Computed values

PBEsol predicts that rhombohedral CdWF6 (R-3) has a theoretical band gap of 0.65 eV.

BEEF-vdW predicts that PbBeZn2Te4 (P3m1) has an onset of strong absorption (10 per μm) of 2.108 eV, a reflectance at 589 nm of 33.93 %, a refractive index at 589 nm of 3.728, an extinction coefficient at 589 nm of 0.465, a refractive index at 193 nm of 1.195 and an extinction coefficient at 193 nm of 2.073.

Experimentally, CuBiW2O8 (P1) has a volume of 13.12 Å³/atom (diffraction). LDA gives triclinic CuBiW2O8 (P1) a volume of 12.6 Å³/atom.

PBEsol predicts that orthorhombic Ta3Hf2W3 (Immm) (lattice fixed to that of Ta3Nb2W3) has a theoretical band gap of 0.00 eV.

r2SCAN gives tetragonal Fe7Pt2Pd5 (P4/mmm) (remark: doubtful: it includes the strain energy of another functional's geometry) a formation energy of -0.18 eV/atom.

PBEsol predicts that trigonal Hf3Pt2NiSi3 (P3m1) has a volume of 17.5 Å³/atom.

AM05 gives tetragonal AuCd2AlTe4 (I-42m) an electron effective mass of 0.05 m_e.

r2SCAN+D3(BJ) predicts that rhombohedral Te3P4 (R-3m) (remark: doubtful) has a density of states within about 0.4 eV of the Fermi level of 0.221 states/eV per atom.